Sc2In10CN11 in P1 by LDA -> largest local magnetic moment (spin contribution) 0.380 Bohr magnetons
EuBrI in Pnma by rev-vdW-DF2+U -> largest local magnetic moment (spin contribution) 6.754 Bohr magnetons
VInCsCl6 in P312 by TASK (remark: not the ground state) -> largest local magnetic moment (spin contribution) 2.733 Bohr magnetons
(0 0 1)-oriented Ag8Cr surface in I4/mmm, 4.1 Å film by r2SCAN -> largest local magnetic moment (spin contribution) 4.298 Bohr magnetons
(11-20)-oriented PtMnBaO6 surface in P312, 5.1 Å film by TASK -> largest local magnetic moment (spin contribution) 2.076 Bohr magnetons
elpasolite CuNaRb2F6 by TASK -> largest local magnetic moment (spin contribution) 1.144 Bohr magnetons
LaMn3Ge2 in P63/mmc, Cu substituting for Mn (7-fold site), 16.7% Cu by MGGAC -> largest local magnetic moment (spin contribution) 4.157 Bohr magnetons
NaCeSe2 in R-3m by TASK -> largest local magnetic moment (spin contribution) 1.013 Bohr magnetons
perovskite CrGdO3 by rMS-RPBEl (remark: not the ground state) -> largest local magnetic moment (spin contribution) 6.831 Bohr magnetons
monoclinic CoGeO3 by r2SCAN -> largest local magnetic moment (spin contribution) 2.652 Bohr magnetons [measured: ordered moment 2.86 μB (single crystal, for Co, 3 K, single-crystal neutron diffraction)]
Ag2Cu2TeO6, (010) film, about 9 Å thick (on the ordered crystal's own axes), with Co for the outermost Cu by r2SCAN -> largest local magnetic moment (spin contribution) 2.589 Bohr magnetons
CuFrCl3 in C2/c by SOGGA -> largest local magnetic moment (spin contribution) 0.503 Bohr magnetons
orthorhombic CuGeO3, isolated sheet, 2 layers by r2SCAN+D3(BJ) (remark: not the ground state) -> largest local magnetic moment (spin contribution) 0.685 Bohr magnetons
SnFeAg2S4 in Pmn2_1 by HSE06 (remark: not the ground state) -> largest local magnetic moment (spin contribution) 3.441 Bohr magnetons
(11-20)-oriented AlPrH6 surface in R-3m, 15.7 Å film by HSE06 -> largest local magnetic moment (spin contribution) 1.901 Bohr magnetons
VEuO4 in I4_1/a by TM -> largest local magnetic moment (spin contribution) 5.885 Bohr magnetons
ilmenite-type MnNaCl3 by LDA -> largest local magnetic moment (spin contribution) 4.284 Bohr magnetons
(0 0 1)-oriented GdS2 surface in P2_1/c, 3.9 Å film by r2SCAN -> largest local magnetic moment (spin contribution) 6.992 Bohr magnetons
Pd2US4 in C2/c by BEEF-vdW -> largest local magnetic moment (spin contribution) 2.097 Bohr magnetons
(1 0 0)-oriented PbFCl-type HoSF surface, 3.7 Å film by EV93 -> largest local magnetic moment (spin contribution) 3.791 Bohr magnetons
CrZnLa2O6 in R-3 by PBEsol -> largest local magnetic moment (spin contribution) 1.685 Bohr magnetons
(1 0 0)-oriented PuOF surface in P4/nmm, 9.8 Å film by rMS-RPBEl -> largest local magnetic moment (spin contribution) 5.085 Bohr magnetons
ilmenite TiNiO3 by PBEsol+U (remark: not the ground state) -> largest local magnetic moment (spin contribution) 1.787 Bohr magnetons [measured: ordered moment 2.2 μB (trigonal, for Ni, 4.2 K)]
MoV2TiO10 in P4, neutral oxygen monovacancy (next to 1 Mo and 1 V), 28-atom cell by TM (remark: doubtful: differences from other cells or methods may come from unequal k-meshes, smearings or other settings) -> largest local magnetic moment (spin contribution) 0.809 Bohr magnetons
CrLaF6 in Fm-3m by r2SCAN -> largest local magnetic moment (spin contribution) 2.548 Bohr magnetons
IrY6O12 in R-3 by PBEsol -> largest local magnetic moment (spin contribution) 1.306 Bohr magnetons
rhombohedral AlLaO3 in R-3c, substitutional tantalum on the aluminum site, 1 in 8 by PBEsol+SOC (remark: doubtful: differences from other cells or methods may come from unequal k-meshes, smearings or other settings) -> largest local magnetic moment (spin contribution) 0.898 Bohr magnetons
CsTiTe2 in C2/c by LDA -> largest local magnetic moment (spin contribution) 1.208 Bohr magnetons
PbFCl-type TbOCl by PBEsol -> largest local magnetic moment (spin contribution) 5.806 Bohr magnetons
CuGd3O6 in P-1 by LDA+U+SOC -> largest local magnetic moment (spin contribution) 6.811 Bohr magnetons, maximum absolute m_orb over all atomic sites 0.014 Bohr magnetons
(0 0 1)-oriented EuI2 surface in Pbca, 8.1 Å film by HSEsol -> largest local magnetic moment (spin contribution) 6.984 Bohr magnetons
Cs2SrMnBr6 in P-3m1, (10-10) surface, 20.0 Å film by r2SCAN+rVV10 -> largest local magnetic moment (spin contribution) 4.607 Bohr magnetons